* TaSnTiS6 [P3m1, trigonal], +2% biaxial strain in the (0001) plane, other dimensions held: r2SCAN+D3(BJ) mean nearest-neighbour (NN) spacing 2.499 angstrom, shortest S–X distance (X in the first shell) 2.453 angstrom, maximum first-shell bond length around sulfur 2.543 angstrom
* calcite-type GaBO3 [R-3c]: PBE mass per unit volume 4.775 g cm⁻³, mean nearest-neighbour (NN) spacing 1.514 angstrom, cell length a 4.632 angstrom, lattice parameter c 14.43 angstrom, mean distance d_avg of the 6 nearest atoms from the Ga site 2.024 angstrom; vs experiment: a = 4.566, c = 14.176 Å (single crystal, 100 K, single-crystal X-ray diffraction)
* AlCuPt6 [P4/mmm, tetragonal]: EAM (force field) frequency of the lowest Γ-point optical mode (negative values denote imaginary frequencies) 75.04 cm⁻¹
* Zn3Pb5S7Se [P3m1, trigonal]: PET-OMat-S (machine-learned potential) atomic volume 29.2 Å³ per atom